According to HSE06, Pt3Se4Te2 (space group Cm, No. 8) (P = 4.5 GPa) has a calculated band gap of 0.00 eV. At the HSE06 level, H6VO3F3 (space group R3m, No. 160) (P = 6 GPa) (remark: doubtful) shows a calculated band gap of 3.44 eV. According to HSE06+D3(BJ), C12H8AgN5O3 (space group C2) has a calculated band gap of 3.33 eV. According to revPBE0, MnPdPtO6 (space group P-31c, No. 163) (FM) has a calculated band gap of 3.11 eV. At the mBEEF level, Ni3Pd2Cu (space group P-3m1, No. 164) (P = 3 GPa) shows a calculated band gap of 0.00 eV. At the HSE06 level, V4MoGe3 (space group I4/mcm, No. 140) shows a calculated band gap of 0.00 eV. According to rMS-RPBEl, 2H-InAs (uniaxial strain ∥ [0001]: +3%) has a calculated band gap of 0.00 eV. As measured, InAs (wurtzite, P63mc) has a band gap of 0.44 eV (nanostructure, 300 K, polarized photocurrent spectroscopy). According to PBEsol, MgGeAl2In2O8 (space group Cm, No. 8) has a calculated band gap of 1.64 eV.